Calculated properties

[DFT (LDA)] HfTi2C3 [I4/mmm]: mean atomic volume = 10 Å³ per atom
[PBE+D3] zinc blende boron arsenide, ε_[111] = +3.6%, uniaxial (remark: without LO-TO splitting): highest optical phonon frequency at Γ = 686 cm⁻¹; vs measured: unstrained BAs (zinc blende, F-43m): highest zone-centre phonon 698 cm⁻¹ (single crystal, 294 K, Raman spectroscopy)
[PET-OMAD-S (machine-learned potential)] TiSiC [I-4m2]: lowest zone-centre optic mode frequency (negative when imaginary) = 25.63 cm⁻¹
[DFT-r2SCAN] NbWMoNi [F-43m] (remark: doubtful): electron-phonon coupling strength λ = 1.113, electronic mean free path ℓ at 300 K = 1.364 nm